Compound  Space group  Functional  Result  experiment
PdPb2  I4/mcm  r2SCAN  formation energy -0.21 eV/atom  -
cadmium tetraphosphide  P2_1/c  HSE06  lattice constant a 5.295 Å; lattice constant b 5.168 Å; lattice constant c 7.645 Å; cell angle β 99.03 degrees  a = 5.27, b = 5.19, c = 7.66 Å (X-ray diffraction, on the paper's own axes)